Simulation summary

HgHfO3 (P-1); HSE06 hybrid DFT; net magnetic moment μ: 0.0 Bohr magnetons per atom
CdSc2SeS3 (R-3m, #166); an optimally tuned hybrid (PBE-based, with a spin-orbit correction); calculated energy difference ΔEg between the smallest direct and fundamental band gaps using the optimally tuned (OT) hybrid: 0.00 eV
Hf-Re-Os-Ag compound Hf12Re3Os6Ag5 (Cmmm, #65), (100) slab; r2SCAN meta-GGA (remark: on (100), next to Ag and Hf); r2SCAN dissociative adsorption energy of H2O (adjacent fragments): -0.90 eV
MgCdTe2 (magnesium cadmium telluride) (I-42d, #122); an optimally tuned hybrid (PBE-based); tuned short-range exact-exchange admixture: 40.5 %; ⟨r²⟩ − ⟨r⟩² of the Wannier function used for tuning: 2.94 Å²
monoclinic arsenic selenide; r²SCAN+D4; D_calc: 4.83 g/cm³; E_hull (compound itself excluded from the hull): -32 meV atom⁻¹; vs lab value: density 4.85 g/cm³ (monoclinic, single crystal, 293 K)
W2B3 (tungsten boride) (P-3m1, #164); r2SCAN meta-GGA; net magnetic moment μ: 0.0 Bohr magnetons per atom
Ti2Ta2Mo3Si2N10 (R3m); r2SCAN meta-GGA; net magnetic moment μ: 0.0 Bohr magnetons per atom
Ca11Al14O32 (calcium aluminum oxide) (C2, #5), neutral O vacancy (VO); r2SCAN meta-GGA; change in total cell magnetization due to one vacancy: 0.00 μB
Li4Ca3Si2N6(20-1) surface (C2/m, #12); r2SCAN meta-GGA; E_surf: 0.8 J m-2
CsNb3O6 (cesium niobium oxide) (R-3, #148), (0001) slab; r2SCAN meta-GGA (remark: may be polar); E_surf: 0.6 J m-2
Rh3Te8 (R-3), (10-11) surface; r²SCAN+rVV10; E_surf: 0.8 J m-2
Mg3Zn12AlOF31 (Cm, #8); r²SCAN+rVV10; shear elastic modulus: 39 GPa; Young's modulus E: 105 GPa
TeSe (P3221, #154); HSE06+D3; net magnetic moment μ: 0.0 Bohr magnetons per atom
Sc2Hf6N7 (scandium hafnium nitride) (Fm-3m, #225), (100) slab; RPBE; RPBE Ead(CO): -3.07 eV
Bi3ScS6 (bismuth scandium sulfide) (R-3, #148); r²SCAN+rVV10; E_f: -0.8 eV/atom
MgSc4ZrN6 (magnesium scandium zirconium nitride) (C2/m, #12); r2SCAN meta-GGA; E_f: -2.0 eV/atom
KGaTe2 (potassium gallium telluride) (I4/mcm, #140); r2SCAN meta-GGA; shear elastic modulus: 13 GPa; Young's modulus E: 32 GPa
eta-TiNi3 (P63/mmc); r²SCAN+rVV10; mean atomic volume: 11 A^3/atom; vs lab value: volume 11.67 Å³/atom (diffraction)
pyrochlore dysprosium stannate; r2SCAN meta-GGA; E_f: -2.9 eV/atom; vs lab value: formation enthalpy -3072 kJ/mol, or -2.894 eV/atom (drop solution calorimetry with the oxides' enthalpies)
Ba3GaN3 (barium gallium nitride) (P63/m, #176); DD-RSH-CAM with spin-orbit coupling; calculated smallest vertical gap relative to the band gap Eg, both from DD-RSH-CAM: 0.11 eV
V3AuC2 (vanadium gold carbide) (P-3m1, #164); r2SCAN meta-GGA; shear elastic modulus: 102 GPa; Young's modulus E: 265 GPa
RaNiC2 (radium nickel carbide) (P4/nmm, #129), (100) slab; r2SCAN meta-GGA; r2SCAN E_ads(H2, molecular): -0.11 eV
BaSnN2 (barium tin nitride) (P212121, #19); r²SCAN+rVV10; bulk modulus B0: 90 GPa
Ti4VCrC6 (titanium vanadium chromium carbide) (P2/m, #10); r2SCAN meta-GGA; maximum magnetic moment on an individual atom: 1.72 μB; volume magnetization μ0M: 0.00 T; Fermi-level spin polarization magnitude: 0.00 %; FM stabilisation energy against the most favourable competing order: -50 meV per magnetic atom
Li3Sb(OH)6F2 (C2/m, #12); r²SCAN+rVV10; E_f: -1.7 eV/atom
TlInWO6 (thallium indium tungsten oxide) (P321, #150); HSE06 hybrid DFT; net magnetic moment μ: 0.0 Bohr magnetons per atom
Pd3Cu2Au4Sn (Cmmm), (010) surface; PET-MAD, on structures that it relaxed and DFT didn't (remark: on (010), next to Au); energy barrier for dissociating gaseous H2O on the surface from a machine learning force field (MLFF), with structures optimised by the same model: 1.53 eV; MLIP activation barrier Ea for dissociation of adsorbed H2O at MLIP-optimized geometries: 1.71 eV; ETS for H2O dissociation (relaxed and evaluated with an ML potential): 1.53 eV; machine-learned force field (MLFF) energy of side-by-side H2O dissociation products at MLFF-optimized geometries: 1.15 eV
Nd2SmPa3O12 (P-3m1); r2SCAN meta-GGA; D_calc: 8.94 g/cm³; E_hull (compound itself excluded from the hull): 0 meV atom⁻¹
Ca8Ge11MoO32 (C2, #5); r2SCAN meta-GGA (remark: the magnetic order is undecided); net magnetic moment μ: 0.0 Bohr magnetons per atom
Sc2Cr3O12 (scandium chromate) (R-3, #148), (01-12) slab; band alignment in G0W0 (on r²SCAN's bands); IP (G0W0): 9.49 eV; depth of the G0W0 conduction band minimum below the vacuum level at the most stable surface: 4.92 eV
SmYO2Br2 (Pmma, #51); r2SCAN meta-GGA; bulk modulus B0: 31 GPa
Zr2Mo2C3 (zirconium molybdenum carbide) (C2/m, #12); r2SCAN meta-GGA; D_calc: 7.40 g/cm³; E_hull (compound itself excluded from the hull): 6 meV atom⁻¹; atomization energy per atom: 7.12 eV/atom; DOS(EF): 0.43 per eV per atom